DFT results

rhombohedral hafnium tantalum carbide (Hf3TaC4) (space group R-3m, rhombohedral) by DFT (PBE) -> ΔEf -0.95 eV per atom
trigonal Zn4S3Se (space group P3m1, trigonal) by PET-OMAD-S (machine-learned potential) -> ΔEf -0.78 eV per atom
chalcopyrite magnesium silicon arsenide (space group I-42d, tetragonal) by DFT (PBEsol) -> c13 52.94 GPa, c33 67.60 GPa, c44 41.13 GPa, ν (Hill average) 0.310, polycrystalline P-wave velocity 5.223 km/s, polycrystalline transverse sound velocity 2.739 km/s
monoclinic Hg2Li4SiGeO8 (space group Pm, monoclinic) by DFT (PBEsol) -> ΔEf -1.81 eV per atom
HfSnSe4 (space group Cmmm) by PET-OMat-S (machine-learned potential) -> volume 27.5 Å³ per atom
trigonal AlB5N4P2 (space group P3m1, trigonal) by rVV10 -> computed smallest valence-to-conduction band gap at the same k-point 0.542 eV
W12Pt2AgAl (space group P2/m) by MACE-MPA-0 (machine-learned potential) -> lowest zone-center optical phonon frequency (negative if imaginary) 23.23 cm^-1
L12 MnNi3 (space group Pm-3m, cubic) by DFT (PBEsol) -> mass per unit volume 8.912 g cm⁻³, average nearest-neighbour interatomic distance 2.478 Å, a 3.505 Å, mean Mn-site bond distance (CN = 12) 2.478 Å; vs lab value: a = 3.58 Å (cP4)
SiC (space group P3m1) by GFN1-xTB (tight binding) (remark: without LO-TO splitting) -> highest optical phonon frequency at Γ 830 cm^-1; vs lab value: SiC (3C (zinc blende), F-43m): highest zone-centre phonon 797.5 cm⁻¹ (292 K, FTIR reflectance)
hexagonal gallium(II) telluride (space group P63/mmc, hexagonal), on the lattice of GaSe by PBE+D3(BJ) -> density of electronic states g(E) within roughly 0.2 eV on either side of the Fermi level 0.059 states/eV per atom
orthorhombic Pd-Ni-Ag compound PdNiAg2 (space group Pmmm, orthorhombic), spins ferromagnetic by rSCAN (remark: doubtful) -> density of electronic states g(E) within roughly 0.4 eV on either side of the Fermi level 0.787 states/eV per atom, spin polarisation of the electronic states near the Fermi level -59.58 %
Cu3GaN (space group Pm-3m), at 7.5 GPa by DFT (PBE) -> density of electronic states g(E) within roughly 0.2 eV on either side of the Fermi level 0.372 states/eV per atom
monoclinic KH2PO3S (space group Cm, monoclinic) by DFT (PBEsol) -> static dielectric constant ε0 6.9
tetragonal Mn-Fe-Pt-Ni compound Mn2Fe2PtNi5 (space group P4mm, tetragonal), +0.5% uniaxial strain along [001] by DFT (PBEsol) -> density of electronic states g(E) within roughly 0.2 eV on either side of the Fermi level 1.007 states/eV per atom, spin polarisation of the electronic states near the Fermi level -43.70 %, largest atomic spin magnetic moment 3.360 μB
monoclinic Mg3GeO4 (space group Cm, monoclinic) by GW (G0W0@PBE) -> computed bandgap energy 3.35 eV
monoclinic cobalt palladium telluride (CoPdTe4) (space group P2/m, monoclinic), -2.4% biaxial strain in the (001) plane, other dimensions held by DFT (r2SCAN) -> density of electronic states g(E) within roughly 0.2 eV on either side of the Fermi level 0.328 states/eV per atom